First-principles data

NiS in P2$_{1}$3, #198 by PBEsol -> volume 14.5 Å³ per atom [observed: NiS (R3m): volume = 13.96 Å³/atom (diffraction)]
BeZn$_{4}$O$_{5}$ in I-4, #82 by r2SCAN -> volume 10.6 Å³ per atom
OF$_{2}$ in Imm2, #44 by r2SCAN+rVV10 -> volume 13.9 Å³ per atom
Mg$_{3}$PbLi$_{2}$O$_{6}$ in C2/m, #12 by r2SCAN -> volume 9.9 Å³ per atom
In$_{4}$AgRh$_{3}$ in Im-3m, #229 by r2SCAN+rVV10 -> volume 16.9 Å³ per atom
Al$_{2}$Ca$_{3}$SrSi$_{6}$ in P-3m1, #164 by r2SCAN -> volume 22.2 Å³ per atom
HfNa$_{12}$O$_{6}$ in R-3, #148 by r2SCAN -> volume 18.8 Å³ per atom
HgSiN in P-3m1 by r2SCAN+rVV10 -> volume 16.2 Å³ per atom